| Crystal | Symmetry | System | Method | Remark | Volume per atom [Å³/atom] | expt. |
|---|---|---|---|---|---|---|
| Sn4Se3S | Pm-3m | - | r2SCAN meta-GGA | - | 26.4 | - |
| ZrTaNb2N4 | P-6m2, No. 187 | - | rev-vdW-DF2 | - | 11.0 | - |
| ordered Zn0.25Cd0.75Te | P-43m, No. 215 | - | DFT (PBE) | - | 34.1 | - |
| Sb | Pm-3m | at 3 GPa | PET-OMat-S (machine-learned potential) | - | 28.5 | Sb (Pm-3m) at ambient pressure: volume = 31.55 Å³/atom (diffraction) |
| Rb2AgVO4 | Cmc21 | - | PBE+U | - | 20.1 | - |
| cobalt monoselenide | P6_3/mmc, No. 194 | at 3 GPa | DFT (PBE) | - | 14.4 | CoSe (P63/mmc) at ambient pressure: volume = 15.12 Å³/atom (diffraction) |
| In3GaAs4 | P-43m | +0.8% uniaxial strain along [111] | PBE+D3 | - | 27.5 | - |
| LaOH | Fddd, No. 70 | - | r2SCAN+SOC | - | 17.5 | - |
| ZnBi2GeO6 | R3, No. 146 | - | MACE-MPA-0 (machine-learned potential) | - | 12.8 | - |
| Mn2ZnHgSb4 | P-3m1, No. 164 | - | MACE-MPA-0 (machine-learned potential) | not the ground state | 23.4 | - |
| Si3C | P3m1, No. 156 | +2.4% biaxial strain in the (0001) plane | GFN1-xTB (tight binding) | - | 17.0 | - |
| ordered PtGe0.25Si0.75 | Pmc2_1, No. 26 | +2% uniaxial strain along [010] | DFT (PBE) | - | 15.9 | - |
| LiMnF3 | P213 | - | MACE-MPA-0 (machine-learned potential) | not the ground state | 12.2 | - |
| ordered In0.75Ga0.25Sb | P3m1, No. 156 | - | DFT (PBEsol) | - | 33.1 | - |
| B2 AlNi | - | +4.5% biaxial strain in the (111) plane | DFT (PBEsol) | - | 12.6 | unstrained AlNi (Pm-3m): volume = 11.96 Å³/atom (diffraction) |
| rutile-type nickelous fluoride | - | - | DFT (PBEsol) | - | 10.9 | volume = 11.11 Å³/atom (diffraction) |